Computed values

[PET-OMAD-S (machine-learned potential)] MoAl2 (P4/mmm): volume = 18.7 Å^3/atom
[PBEsol] intermetallic TaMo2 (I4/mmm): C13 = 166.2 GPa, C33 = 436.3 GPa, C44 = 103.1 GPa, Poisson's ratio (Voigt–Reuss–Hill average) = 0.305, vL (polycrystal) = 5.678 km s⁻¹, aggregate shear-wave velocity VS = 3.008 km s⁻¹
[PBEsol] CsCl-type AlCo: density of states within about 0.2 eV of the Fermi energy = 0.420 states/eV per atom, average Fermi velocity = 3.210 10⁵ m/s, polarization-averaged intraband plasma energy = 4.021 eV, mean ρ0 × λ over crystal directions = 17.12 10⁻¹⁶ Ω m²
[PBEsol] ordered Sc0.25Ga0.5Al0.25N (P-4m2) (remark: without LO-TO splitting): highest Γ-point phonon frequency = 744 cm-1
[PET-MAD-S 1.6 (machine-learned potential)] calcium magnesium arsenide CaMg2As2 (P-3m1), ε_biax = -0.75% in the (0001) plane: directionally averaged lattice thermal conductivity κL at 300 K = 7.112 W/(m·K), κph(300 K) perpendicular to the c axis = 7.790 W/(m·K), lattice contribution to the c-axis thermal conductivity at 300 K = 5.755 W/(m·K), directionally averaged lattice thermal conductivity at 300 K without isotope scattering = 7.208 W/(m·K)
[PBEsol] rhombohedral Bi (R-3m), at 4 GPa (remark: without LO-TO splitting): highest Γ-point phonon frequency = 94 cm-1; vs experimental value: Bi (rhombohedral, R-3m) at ambient pressure: highest zone-centre phonon = 90 cm⁻¹ (single crystal, 300 K, Raman scattering)
[r2SCAN] barium copper selenide BaCu2Se2 (I4/mmm), ε_biax = -1.5% in the (001) plane (remark: doubtful): direction-averaged hole mass mh (harmonic mean) = 0.349 m0
[r2SCAN] CHfN2Zr2 (P-3m1): ρ = 9.035 g cm⁻³, mean nearest-neighbour (NN) spacing = 2.271 Å, a = 3.264 Å, c lattice constant = 7.989 Å, average distance from the Hf site to its 6 nearest neighbors = 2.250 Å
[PBE+SOC] Lu (P63/mmc), +2% uniaxial strain along [0001]: density of states within about 0.2 eV of the Fermi energy = 1.693 states/eV per atom, average Fermi velocity = 2.978 10⁵ m/s
[PBE] cubic BaF2 (Fm-3m), at 5 GPa: electron effective mass m* = 0.48 m0
[PBEsol] intermetallic AuAg2In (P-3m1): C44 = 28.94 GPa, Poisson's ratio (Voigt–Reuss–Hill average) = 0.396, vL (polycrystal) = 3.336 km s⁻¹, aggregate shear-wave velocity VS = 1.385 km s⁻¹, Debye temperature (elastic) = 177.4 K
[PBE] rock-salt TiC (Fm-3m), at 12 GPa: volume = 9.8 Å^3/atom; vs experimental value: TiC (Fm-3m) at ambient pressure: volume = 10.13 Å³/atom (diffraction)